Computed values

At the r²SCAN+rVV10 level, titanium(IV) telluride [Cmce, no. 64] shows an atomic volume of 28.4 Å^3/atom. In experiments on TiTe2 (P-3m1), the volume is 26.76 Å³/atom (diffraction).
At the DFT-PBEsol level, W2CoPt [Pmmm, no. 47] shows a DOS within ~0.2 eV of EF of 0.751 states/eV per atom, a mean carrier speed at the Fermi energy of 3.220 10⁵ m/s, a spin polarization near the Fermi level of 17.29 %, a modulus of rigidity (Hill average) of 133.0 GPa, a VRH-averaged elastic modulus E of 349.4 GPa and a largest single-site spin moment (m_max) of 0.278 Bohr magnetons.
At the DFT (r2SCAN) level, sodium octafluorotantalate [C2/c, no. 15] shows a unit-cell parameter a of 11.47 Å, a b of 5.315 Å, a length of lattice vector c of 11.06 Å, a density of 4.605 g/cc, a ⟨dNN⟩ of 2.070 Å and a conventional-cell β of 120.7 °. In the lab, Na3TaF8 (C2/c) shows a = 11.52, b = 5.38, c = 11.21 Å (X-ray diffraction, on the paper's own axes).
According to PET-OMat-S (machine-learned potential), Ba2NiPdO6 [R3, no. 146] has a lowest optical phonon frequency at Γ (imaginary shown as negative) of 90.32 cm^-1.